First-principles data

At the HSE06+D3(BJ) level, ordered InSe$_{0.75}$S$_{0.25}$ [R3m] (+1% axial strain along [11$\bar{2}$0] at fixed cross-section) shows a calculated band gap of 1.17 eV. At the MACE-MPA-0 (machine-learned potential) level, NaAg$_4$Br$_5$ [I4/mmm] shows a volume of 25.5 Å³/atom. According to HSE12, Ni$_2$Au [I4/mmm] (remark: doubtful: it relaxed to a cell whose proportions differ from the given one's by over 8%) has a net moment of 0.69 μB/atom. At the PBEsol level, YVO$_4$ [P4/nbm] (remark: without LO-TO splitting) shows a top optical phonon of 801 cm-1. When YVO4 (I41/amd) is measured, the highest zone-centre phonon is 890 cm⁻¹ (spontaneous Raman). At the PET-OMAD-S (machine-learned potential) level, SnSi$_5$ [Imm2] shows a volume of 22.0 Å³/atom. According to r2SCAN, La$_4$CuIn$_3$ [Pmm2] (-0.5% [010] uniaxial strain) has a volume of 31.0 Å³/atom. At the SOGGA level, ordered In$_{0.2}$Al$_{0.8}$P [R3m] shows a mean electron mass of 0.33 m_e. According to optPBE-vdW, Sc$_2$GaP [Cmcm] (ε$_{biax}$ = +1% in the (001) plane, all other strains zero) has a density of states within about 0.2 eV of the Fermi level of 0.584 states/eV per atom, an energy relative to the unstrained cell of 2.019 meV/atom and a mean in-plane stress, positive in tension of 1.728 GPa.